Calculated properties

With HSE06@PBE, we obtain for a neutral selenium vacancy defect (VSe) (next to 4 Zn) in ordered Cd0.5Zn0.5S0.5Se0.5 (space group No. 156) (supercell size: 36 atoms) a computed largest eigenvalue gap in the neighborhood of the Fermi level of 1.644 eV and a computed ε(lowest unoccupied) − ε(highest occupied) of 1.644 eV. In experiments on Cd0.5Zn0.5S0.5Se0.5 (wurtzite, P63mc), the band gap is 2.43 eV (film, 300 K, optical transmission).
With HSE03, we obtain for B2S2Te (space group No. 109) a computed largest eigenvalue gap in the neighborhood of the Fermi level of 2.493 eV and a computed ε(lowest unoccupied) − ε(highest occupied) of 2.493 eV.
With HSE06@PBE, we obtain for a neutral fluorine interstitial (F_i) in ordered Hf0.5Zr0.5GeO4 (space group No. 5) (supercell size: 24 atoms) a computed largest eigenvalue gap in the neighborhood of the Fermi level of 4.455 eV, a computed ε(lowest unoccupied) − ε(highest occupied) of 1.106 eV, a net μ_spin per cell of 1 μB and a highest spin moment of any atom of 0.194 μB.
Calculations on 8H-SZn with HSE06@PBE yield a computed largest eigenvalue gap in the neighborhood of the Fermi level of 3.426 eV and a computed ε(lowest unoccupied) − ε(highest occupied) of 3.426 eV. Experimentally, it has a band gap of 3.83 eV (8H).
Calculations on a neutral S interstitial in 1T-TiS2 (space group P-3m1) (under +1% of biaxial strain in the (0001) plane, 27-atom cell) with HSE06 hybrid DFT yield a computed largest eigenvalue gap in the neighborhood of the Fermi level of 0.828 eV and a computed ε(lowest unoccupied) − ε(highest occupied) of 0.828 eV. In experiments on undoped TiS2 (1T, P-3m1), the band gap is 0.17 eV.
Calculations on lithium-site zinc (ZnLi) (9-fold site) in Na3As-type Li3P (+2% biaxial strain in the (0001) plane, 1/54 doping) with r2SCAN meta-GGA yield a computed largest eigenvalue gap in the neighborhood of the Fermi level of 0.856 eV and a computed ε(lowest unoccupied) − ε(highest occupied) of 0.000 eV.
With HSE06@PBE, we obtain for sodium-site lithium (LiNa) in HgNa2O2 (space group No. 139) (1 out of 10) a computed largest eigenvalue gap in the neighborhood of the Fermi level of 3.171 eV and a computed ε(lowest unoccupied) − ε(highest occupied) of 3.171 eV.
With GGA-PBE, we obtain for hafnium-site vanadium in GeHfO4 (space group No. 15) (1 out of 4) a computed largest eigenvalue gap in the neighborhood of the Fermi level of 1.155 eV and a computed ε(lowest unoccupied) − ε(highest occupied) of 0.526 eV.
With GGA-PBEsol, we obtain for Ni substituting for Ti (site 1 of 2) in BaSrTi2O6 (space group R3m) (1 in 8) a computed largest eigenvalue gap in the neighborhood of the Fermi level of 0.679 eV and a computed ε(lowest unoccupied) − ε(highest occupied) of 0.292 eV. In the lab, Ba0.5Sr0.5TiO3 (alloy, Pm-3m) shows an optical gap of 3.05 eV (film, spin-coated at 5500 rpm on Si(100), annealed 850 C, reflectance Tauc plot).
Calculations on neutral selenium on the molybdenum site (SeMo) (site 1 of 3) in ordered W0.25Mo0.75Se2 (space group No. 25) (supercell size: 24 atoms) with rev-vdW-DF2 (remark: doubtful: the moment doesn't fit the electron count, so bands are partly filled on this k-mesh) yield a computed largest eigenvalue gap in the neighborhood of the Fermi level of 0.313 eV and a computed ε(lowest unoccupied) − ε(highest occupied) of 0.000 eV.
Calculations on neutral titanium on the tin site (TiSn) in S4SnTi (space group No. 82) (supercell size: 30 atoms) with AM05 yield a computed largest eigenvalue gap in the neighborhood of the Fermi level of 1.144 eV and a computed ε(lowest unoccupied) − ε(highest occupied) of 1.144 eV.
With BLYP, we obtain for Cl4K2Pt (space group No. 123) (remark: doubtful) a computed largest eigenvalue gap in the neighborhood of the Fermi level of 1.795 eV.
Calculations on oxygen-site phosphorus (PO) (next to 1 Si) in HfO4Si (space group No. 65) (12.5% P doping) with GGA-PBEsol (remark: doubtful: the moment doesn't fit the electron count, so bands are partly filled on this k-mesh) yield a computed largest eigenvalue gap in the neighborhood of the Fermi level of 0.490 eV and a computed ε(lowest unoccupied) − ε(highest occupied) of 0.000 eV. In experiments on undoped HfO4Si (amorphous), the band gap is 6.0 eV.
Calculations on Ga substituting for Al (site 1 of 4) in Al4P3Sb (space group P1) (1 in 16) with HSE06@PBE yield a computed largest eigenvalue gap in the neighborhood of the Fermi level of 1.315 eV and a computed ε(lowest unoccupied) − ε(highest occupied) of 1.315 eV.
Calculations on zinc-site lithium (LiZn) in zinc blende SeZn (space group No. 216) (1 out of 16) with DFT-LDA yield a computed largest eigenvalue gap in the neighborhood of the Fermi level of 1.205 eV and a computed ε(lowest unoccupied) − ε(highest occupied) of 0.000 eV. When undoped SeZn (F-43m) is measured, the band gap is 2.58 eV (298 K).
With SCAN, we obtain for a neutral indium vacancy defect (VIn) in ordered Al0.75In0.25N (space group No. 215) (supercell size: 32 atoms) a computed largest eigenvalue gap in the neighborhood of the Fermi level of 1.468 eV and a computed ε(lowest unoccupied) − ε(highest occupied) of 0.896 eV.
Calculations on a neutral selenium self-interstitial (Se_i) in O2Sc2Se (space group No. 139) (supercell size: 25 atoms) with HSE06+D3(BJ)-ATM yield a computed largest eigenvalue gap in the neighborhood of the Fermi level of 1.644 eV and a computed ε(lowest unoccupied) − ε(highest occupied) of 1.644 eV.
With HSE06@PBE, we obtain for germanium-site palladium (PdGe) in ordered Si0.5Ge0.5O2 (space group No. 65) (1 out of 4) a computed largest eigenvalue gap in the neighborhood of the Fermi level of 2.758 eV and a computed ε(lowest unoccupied) − ε(highest occupied) of 2.758 eV.
Calculations on a neutral nitrogen vacancy defect (VN) (site 3 of 6) in ordered Ga0.5Al0.5B2N3 (space group No. 156) (supercell size: 48 atoms) with HSE06@PBE yield a computed largest eigenvalue gap in the neighborhood of the Fermi level of 1.581 eV, a computed ε(lowest unoccupied) − ε(highest occupied) of 0.694 eV, a net μ_spin per cell of 0.998 μB and a highest spin moment of any atom of 0.079 μB.
With HSE06@PBE, we obtain for a neutral oxygen vacancy defect (VO) in cubic ClCsO4 (supercell size: 24 atoms) a computed largest eigenvalue gap in the neighborhood of the Fermi level of 6.432 eV and a computed ε(lowest unoccupied) − ε(highest occupied) of 6.432 eV.
Calculations on BaO2Sn (space group No. 99) with PW91 yield a computed largest eigenvalue gap in the neighborhood of the Fermi level of 0.865 eV and a computed ε(lowest unoccupied) − ε(highest occupied) of 0.865 eV.
Calculations on ordered Cd0.5Zn0.5Se0.75Te0.25 (space group No. 25) with HSE06+D3(BJ) yield a computed largest eigenvalue gap in the neighborhood of the Fermi level of 1.361 eV and a computed ε(lowest unoccupied) − ε(highest occupied) of 1.361 eV.
With DFT-LDA, we obtain for a neutral oxygen vacancy defect (VO) (site 2 of 2) in ordered In1.5Ga0.5O3 (space group No. 146) (supercell size: 40 atoms) a computed largest eigenvalue gap in the neighborhood of the Fermi level of 0.969 eV and a computed ε(lowest unoccupied) − ε(highest occupied) of 0.969 eV.
Calculations on Pb2SSe (space group P4/nmm) with SCAN yield a computed largest eigenvalue gap in the neighborhood of the Fermi level of 0.466 eV and a computed ε(lowest unoccupied) − ε(highest occupied) of 0.466 eV. When PbS0.5Se0.5 (alloy, Fm-3m) is measured, the band gap is 0.33 eV (300 K).
Calculations on a neutral Sc interstitial in InScO3 (space group P63/mmc) (30-atom cell) with PBE+rVV10L yield a computed largest eigenvalue gap in the neighborhood of the Fermi level of 1.019 eV and a computed ε(lowest unoccupied) − ε(highest occupied) of 0.000 eV.
Calculations on Te substituting for Se (next to 1 Bi and 2 Sb) in BiSbSe2I2 (space group Pmn21) (1 in 8) with PBE+D3(BJ) yield a computed largest eigenvalue gap in the neighborhood of the Fermi level of 1.201 eV and a computed ε(lowest unoccupied) − ε(highest occupied) of 1.201 eV.
Calculations on a neutral germanium vacancy defect (VGe) (4-fold site) in ordered Ge2Sn0.5Si0.5N4 (space group No. 160) (supercell size: 28 atoms) with AM05 (remark: doubtful: the moment doesn't fit the electron count, so bands are partly filled on this k-mesh) yield a computed largest eigenvalue gap in the neighborhood of the Fermi level of 1.726 eV and a computed ε(lowest unoccupied) − ε(highest occupied) of 0.000 eV.
Calculations on a neutral oxygen vacancy defect (VO) in a sheet of MgO3Ti (supercell size: 30 atoms) with r2SCAN meta-GGA yield a computed largest eigenvalue gap in the neighborhood of the Fermi level of 3.537 eV and a computed ε(lowest unoccupied) − ε(highest occupied) of 0.086 eV.
With HSEsol, we obtain for InN5Sc2Y2 (space group No. 160) a computed largest eigenvalue gap in the neighborhood of the Fermi level of 1.483 eV and a computed ε(lowest unoccupied) − ε(highest occupied) of 1.483 eV.
With B3LYP, we obtain for CaMg4O5 (space group No. 166) a computed largest eigenvalue gap in the neighborhood of the Fermi level of 6.435 eV and a computed ε(lowest unoccupied) − ε(highest occupied) of 6.435 eV.
Calculations on neutral lead on the tin site (PbSn) in O2PbSn (space group No. 129) (supercell size: 32 atoms) with HSE06 hybrid DFT yield a computed largest eigenvalue gap in the neighborhood of the Fermi level of 1.145 eV and a computed ε(lowest unoccupied) − ε(highest occupied) of 1.145 eV.
Calculations on a neutral phosphorus vacancy defect (VP) in chalcopyrite MgP2Si (supercell size: 32 atoms) with DFT-LDA (remark: doubtful: the moment doesn't fit the electron count, so bands are partly filled on this k-mesh) yield a computed largest eigenvalue gap in the neighborhood of the Fermi level of 0.441 eV and a computed ε(lowest unoccupied) − ε(highest occupied) of 0.000 eV. In the lab, undoped MgP2Si (chalcopyrite, I-42d) shows a band gap of 2.03 eV.